First-principles data

Compound	Symmetry	Case	Theory	Remark	Result	experiment
SiO2	P6_322	neutral vacancy on the oxygen sublattice (site 2 of 2), supercell of 36 atoms, under silicon-rich conditions	PBEsol+D3(BJ)	doubtful: it includes the strain energy of another functional's geometry	formation energy 1.08 eV	-
Al5PAs4	I-4	-	PBEsol	-	calculated band gap 1.34 eV	-
Zn2PI	P3m1	(11-20) surface, 4.0-Å-thick slab	PBE0@PBE	-	electron affinity 2.38 eV	-
InGa2N3	Cmc2_1	(100) surface, 5.0-Å-thick slab	PBEsol	-	mean distance to the nearest neighbour 1.903 Å; distance between the film's outermost nuclei 3.561 Å; shortest distance between two atoms 1.837 Å	-
Sb2S3	R-3m	isolated sheet, number of layers: 2	optB88-vdW	-	cleavage energy 0.42 J/m2	-
BaSrTi2O6	R3m	titanium-site iron (site 2 of 2), substituted fraction x = 1/8	r2SCAN+rVV10	-	net spin moment of the cell 4 μB; largest spin moment on one atom 3.293 μB	-
ThGaSi	I-4m2	(100) surface, 6.2-Å-thick slab	r2SCAN+D3(BJ)-ATM	-	work function 3.78 eV	-
Hf3TaC2N2	R-3m	hafnium-site titanium (next to 6 N), substituted fraction x = 1/12	PBE	-	lattice constant a 3.209 Å; lattice constant c 31.37 Å; mean distance from the doped site to its 6 nearest neighbours 2.245 Å; change in volume per atom -0.929 %	-
tetragonal GeS2	I-42d	-	HSE06@PBE	-	calculated widest gap near the Fermi level 3.410 eV; calculated gap between filled and empty levels 3.410 eV	GeS2 (phase not stated): band gap = 3.4 eV
HfTiO4	P2/c	(001) surface, 5.0-Å-thick slab	HSE06	-	calculated smallest direct gap 4.440 eV	-
WTaS3Se	Pm	-	PET-MAD-S 1.6 (machine-learned potential)	doubtful: it includes the strain energy of another functional's geometry	formation energy -1.00 eV/atom	-
Ti6TaVC4	Cm	-	PBE	-	lattice constant a 10.49 Å; lattice constant b 6.045 Å; lattice constant c 6.060 Å	-
MgTe	P6_422	(10-10) surface, 10.3-Å-thick slab	r2SCAN	-	ionization energy 5.86 eV	-
Lu	P63/mmc	(11-20) surface, 8.8 Å film	PBE	-	work function 3.10 eV	Lu (P63/mmc): work function = 3.14 eV (thermionic)
C15 HfW2	Fd-3m	-	PBE	-	lattice constant a 7.617 Å	a = 7.599 Å (diffraction)
WMoO6	Pm	isolated sheet, number of layers: 2	LDA	doubtful	electron affinity 7.25 eV	-